Calculated properties

[DFT (LDA)] B2 RhAl (Pm-3m): cell volume per atom = 13 Å³ per atom
[HISS] GaBiTeSe (Cm): me* = 0.31 mₑ
[DFT (LDA)] kesterite Cu2MnGeS4: largest atomic spin magnetic moment = 3.929 Bohr magnetons [experiment: Cu2MnGeS4 (Pmn21): ordered moment 4.3 μB (for Mn, neutron diffraction)]
[rVV10] HgSe (Pnma), -1.5% biaxial strain in the (100) plane: strain energy Es = 2.184 meV per atom, mean in-plane normal stress in the tension-positive convention = -0.779 GPa